Simulation summary

wurtzite CdS [No. 186], +2.4% uniaxial strain along [0001] | GGA-PBEsol | lattice parameter along the a axis 4.094 Å | length of lattice vector c 6.872 Å | theoretical density 4.811 g cm⁻³ | mean nearest-neighbour distance 2.527 Å | minimum distance from S to its nearest neighbors 2.527 Å | maximum first-shell bond length around sulfur 2.541 Å [observed: unstrained CdS (greenockite, P63mc): density 4.9 g/cm³ (298 K); unstrained CdS (wurtzite, P63mc): a = 4.16, c = 6.756 Å]
La1 Sm1 [No. 166] | SevenNet-0 (machine-learned potential) | G_Hill 4.18 GPa | Young's modulus (Voigt–Reuss–Hill average) 11.99 GPa | energy per atom referenced to the P4/mmm structure 0.21 meV per atom | ν (Hill average) 0.433 | vL (polycrystal) 2.294 km/s | polycrystalline transverse sound velocity 0.787 km/s
Al3 Ta1 V4 [No. 140] | GGA-PBE | atomic volume 15 Å^3/atom
Co1 Cu1 Pt1 [No. 156] | PET-OMat-S (machine-learned potential) | formation enthalpy 0.0 eV atom⁻¹
InAlPAs [Pmm2], +1% uniaxial strain along [001], other dimensions held | HSE06@PBE | theoretical E_gap 1.7 eV
ZnSiO3 [Imm2], -3% uniaxial strain along [010] | GGA-PBE | atomic volume 9 Å^3/atom [observed: unstrained ZnSiO3 (C2/c): volume 11.05 Å³/atom (diffraction)]
P2 Zn3 [No. 206], +3% biaxial strain in the (001) plane | PET-MAD-S 1.6+D3(BJ) (machine-learned potential) | atomic volume 18 Å^3/atom [observed: unstrained P2 Zn3 (P42/nmc): volume 18.59 Å³/atom (diffraction)]
Cd3 O8 Sc2 Sn1 [No. 8], +3% uniaxial strain along [001], other dimensions held | revTPSS | electron effective mass m* 0.29 mₑ
WMo [Cmmm], -1.5% biaxial strain in the (001) plane | PET-OMat-S (machine-learned potential) | lowest zone-center optical phonon frequency (negative if imaginary) 138.5 cm-1
Ag2 Mg1 [No. 194] | GGA-PBE | theoretical density 6.717 g cm⁻³ | mean nearest-neighbour distance 2.864 Å | lattice parameter along the a axis 5.574 Å | length of lattice vector c 8.823 Å | minimum nearest-neighbour distance for Ag 2.712 Å
Bi1 Ge2 O6 Ta1 [No. 38] | GGA-PBEsol | electron effective mass m* 1.10 mₑ
O8 Si3 Sn1 [No. 156] | BLYP | hole effective mass (harmonic mean over directions) 2.198 mₑ